[DFT-LDA] NiNbP2 in P63/mmc: density of states within about 0.4 eV of the Fermi level = 0.389 states/eV per atom
[r2SCAN+rVV10] (010) Ca2AlGeAs surface in P21/m, 4.2 Å thick film: surface energy = 1.01 J/m2
[DFT (PBEsol)] YTiNbIr2 in I-4m2, Pt_Ir, on 1 of 10 sublattice sites: substitution energy = -0.15 eV
[DFT (r2SCAN)] Y8Si3PTe4 in R-3m, neutral V_Te (site 2 of 2), calculated in a cell of 32 atoms: density of states within about 0.4 eV of the Fermi level = 0.289 states/eV per atom
[MACE-MPA-0 (machine-learned potential)] SnGe2Si9 in Cm, Bi substituting for Sn, 1 in 4: substitution energy = 0.75 eV
[optB86b-vdW] TaSn2PtSe8 in P3m1, Ga substituting for Sn (site 2 of 2), 12.5% Ga: density of states within about 0.4 eV of the Fermi level = 0.318 states/eV per atom
[MGGAC] LaMn3Ge2 in P63/mmc, Cu substituting for Mn (7-fold site), 16.7% Cu (remark: doubtful: the result may owe much to the strain of another method's geometry): density of states within about 0.4 eV of the Fermi level = 0.715 states/eV per atom, spin polarisation near the Fermi level = -40.69 %, net spin moment of the cell = 19.18 μB
[DFT (r2SCAN)] (110) Ge2C surface in I41/amd, 7.4 Å thick film: work function = 5.20 eV
[PET-OMAD-S (machine-learned potential)] SrTe (strontium telluride) in P63/mmc: volume = 36.5 Å³/atom
[DFT (PBEsol)] MgIn2SnO6 in R3, neutral Mg_Sn, 40-atom supercell, elemental reference states: defect formation energy = 2.35 eV
[hybrid DFT (HSE06)] MgCuAs in Pnma, neutral V_Mg (9-fold site), calculated in a cell of 48 atoms: calculated widest gap near the Fermi level = 0.286 eV, calculated gap between filled and empty levels = 0.000 eV
[WC] Ba2H3I in P-3m1, (11-20) surface, 6.7 Å film (remark: doubtful: it includes the strain energy of another functional's geometry): surface energy = 0.41 J/m2
[HISS] (11-20) SrZnOTe surface in P63mc, 10.4 Å thick film: calculated band gap = 3.48 eV
[DFT (PBEsol)] Fe3Ni5 in Cmmm: Poisson's ratio (Hill average) = 0.295, longitudinal speed of sound in a polycrystal = 6.363 km/s, transverse speed of sound in a polycrystal = 3.432 km/s, elastic Debye temperature = 517.7 K
[DFT (PBEsol)] (100) V7Pt surface in I4/mmm, 8.4 Å thick film: work function = 4.78 eV
[DD-r2SCANH] coesite (silica), Li_Si (site 1 of 2), on 1 of 8 sublattice sites (remark: doubtful): calculated widest gap near the Fermi level = 4.279 eV; vs experimental value: undoped SiO2 (P3121): band gap = 8.6 eV (XPS valence edge plus core-level electron energy loss onset)
[DFT (PBEsol)] MnNi2 in I41/amd: density of states within about 0.4 eV of the Fermi level = 0.988 states/eV per atom, spin polarisation near the Fermi level = 30.42 %, largest spin moment on one atom = 3.088 μB
[HSE06+D3] Li2PdI6 in P-31m, 2D form, 2-layer slab: cleavage energy = 0.14 J/m2
[r2SCAN-L] Pt2Ni3Si2 in C2/m: density of states within about 0.4 eV of the Fermi level = 0.552 states/eV per atom
[PBEsol+SOC] Co2NiAl in I-4m2, (100) surface, 3.6 Å film: density of states within about 0.2 eV of the Fermi level = 1.272 states/eV per atom, largest spin moment on one atom = 1.597 μB, largest orbital moment on one atom, in size = 0.067 μB
[DFT (PBEsol)] Rh21Ni2Pt in Immm: energy of formation = 0.02 eV/atom
[HISS] Ti4RhAg, (110) thin film, ~8 Å thick, outermost Rh replaced by Cu: net moment = 0.37 μB/atom
[r2SCAN+D3(BJ)] Br4I3Cl in Imm2: density = 4.349 g/cm³, mean distance to the nearest neighbour = 2.627 Å, lattice constant a = 6.926 Å, lattice constant b = 16.71 Å, lattice constant c = 4.854 Å, mean distance from Cl to its 2 nearest neighbours = 2.556 Å
[EAM (force field)] CoPt2Cu4 in Immm: volume = 12.0 Å³/atom
[hybrid DFT (HSE06)] HfNb2P in Cmcm, (010) surface, 4.9 Å film: calculated band gap = 0.00 eV
[DFT (r2SCAN)] Cs2H4AsPO8 in C2: calculated band gap = 5.13 eV
[DFT (r2SCAN)] (110) Nb2VW surface in Fm-3m, 4.5 Å thick film: mean distance to the nearest neighbour = 2.601 Å, distance between the film's outermost nuclei = 2.322 Å, shortest distance between two atoms = 2.597 Å
[DFT (r2SCAN)] Zr6FeGa2 in P-62m, neutral V_Ga, calculated in a cell of 27 atoms: density of states within about 0.4 eV of the Fermi level = 1.076 states/eV per atom
[DFT (PBEsol)] ordered Sc2S0.5Te2.5 in P-1, Se_Te (site 1 of 3), on 1 of 15 sublattice sites: substitution energy = -0.69 eV
[DFT (PBEsol)] ferroelectric rubidium dihydrogen phosphate, N_O (next to 1 H and 1 P), on 1 of 16 sublattice sites (remark: doubtful: the cell isn't fully relaxed): net spin moment of the cell = 1 μB, largest spin moment on one atom = 0.277 μB
[r2SCAN+rVV10] PbMn2Br6 in C2/m, 2D form, 2-layer slab: largest spin moment on one atom = 4.517 μB
[DFT (PBEsol)] MgLa2TiO6 in P21/c, Pb substituting for La, 1 in 8: calculated widest gap near the Fermi level = 2.388 eV, calculated gap between filled and empty levels = 0.099 eV